Task: estimate the PBEsol+DMFT result for ZrTiF6 (Fm-3m) (remark: not the ground state).
Answer: maximum long-time d-shell magnetic moment in the paramagnetic phase 1.943 Bohr magnetons and largest unscreened (instantaneous) d-shell local moment 2.004 Bohr magnetons

Q: What does HSE06 give for KAu2P2 (I4/mmm)?
A: The D(E) averaged from about 0.2 eV below to about 0.2 eV above E_F is 0.202 states/eV per atom.

Q: What does GGA-PBEsol give for BaPbTe2 (R-3m)?
A: The lowest zone-center optical phonon frequency (negative if imaginary) is 49.14 cm-1, the average electronic part of the relative permittivity is 10.43 and the orientationally averaged refractive index in the long-wavelength limit is 3.229.

Task: estimate the r²SCAN+D3(BJ)-ATM result for Cs3CuF6 (P-1) (remark: doubtful).
Answer: electron band mass 2.23 m_0

Task: estimate the SevenNet-l3i5 (machine-learned potential) result for Er2BiTe (R-3m).
Answer: c44 40.39 GPa, isotropic Poisson ratio (VRH) 0.327, longitudinal wave speed c_L in a polycrystal 2.946 km s⁻¹, transverse acoustic velocity v_T in polycrystalline form 1.493 km s⁻¹ and Debye temperature from elastic constants 160.5 K

Q: What does r²SCAN give for NaAl2S3I (Cm) (on the lattice of AgAl2S3I)?
A: The mean NN distance is 2.326 angstrom and the avg. NN distance at the Na site (4 neighbors) is 2.694 angstrom.

Q: What does r²SCAN give for Ag2Cu3Al2 (C2/m)?
A: The calculated bandgap is 0.00 eV.

Task: estimate the r²SCAN result for InSb3P2As2 (Cm) (on the lattice of InGa3P2As2) (remark: without LO-TO splitting).
Answer: highest phonon wavenumber at q = 0 (without LO–TO splitting) 262 cm-1

Q: What does optB88-vdW+SOC give for PdV (Pm-3m)?
A: The D(E) averaged from about 0.2 eV below to about 0.2 eV above E_F is 1.501 states/eV per atom, the largest local magnetic moment (spin contribution) is 1.789 Bohr magnetons and the maximum magnitude of the site-projected orbital moment is 0.006 Bohr magnetons.

Task: estimate the GFN1-xTB (tight binding) result for ordered Si0.5Ge0.5 (P3m1) (+4.5% biaxial strain in the (0001) plane, other dimensions held).
Answer: lowest zone-center optical phonon frequency (negative if imaginary) 49.30 cm-1

Task: estimate the rVV10 result for In2GaF5 (I4mm) (+2% uniaxial strain along [110]) (remark: without LO-TO splitting).
Answer: highest phonon wavenumber at q = 0 (without LO–TO splitting) 557 cm-1

Q: What does MACE-MPA-0 (machine-learned potential) give for RuO2 (ruthenia) (P4_2/mnm)?
A: The average volume per atom is 11.0 Å3/atom.
Experimentally, it has a volume of 10.46 Å³/atom (diffraction).

Q: What does rVV10 give for MgRuPtAl (F-43m)?
A: The formation energy from the elements is -0.67 eV per atom.

Task: estimate the r²SCAN result for Na2BiInS4 (P2/m) (remark: without LO-TO splitting).
Answer: highest phonon wavenumber at q = 0 (without LO–TO splitting) 281 cm-1

Task: estimate the GGA-PBEsol result for La3AgAl3Ge2 (P-62m).
Answer: formation energy from the elements -0.62 eV per atom

Task: estimate the LDA result for PtN2O2 (R-3m) (remark: doubtful: it relaxed to a cell whose proportions differ from the given one's by over 8%; without LO-TO splitting).
Answer: highest phonon wavenumber at q = 0 (without LO–TO splitting) 2384 cm-1

Task: estimate the HSE06 result for Y2Sc2AlN5 (R-3m) (remark: without LO-TO splitting).
Answer: highest phonon wavenumber at q = 0 (without LO–TO splitting) 689 cm-1

Task: estimate the HSE06+BSE result for CsRb2GaF6 (P-1).
Answer: lowest direct exciton binding energy 1.887 eV, lowest dipole-allowed exciton energy 6.704 eV and n_BSE(589 nm) 1.524

Q: What does LAK give for CaMgBiBr (R-3m) (remark: doubtful: it includes the strain energy of another functional's geometry)?
A: The formation energy from the elements is -1.17 eV per atom.

Task: estimate the SevenNet-0 (machine-learned potential) result for RbCs2TeF (P4/mmm) (remark: without LO-TO splitting).
Answer: highest phonon wavenumber at q = 0 (without LO–TO splitting) 137 cm-1

Task: estimate the GGA-PBEsol result for NbRuCu2 (P4/mmm) (on the lattice of NbRuIr2).
Answer: calculated bandgap 0.00 eV

Task: estimate the GGA-PBEsol result for Cs2KRbAu4Se4 (Imm2) (+2% uniaxial strain along [100]) (remark: without LO-TO splitting).
Answer: highest phonon wavenumber at q = 0 (without LO–TO splitting) 236 cm-1

Task: estimate the r²SCAN result for LiTaIrAl (F-43m) (+4.5% biaxial strain in the (001) plane, other dimensions held).
Answer: calculated E_g^dir 1.439 eV

Task: estimate the GGA-PBEsol result for PdAuAgSn2 (P3m1) (remark: without LO-TO splitting).
Answer: highest phonon wavenumber at q = 0 (without LO–TO splitting) 177 cm-1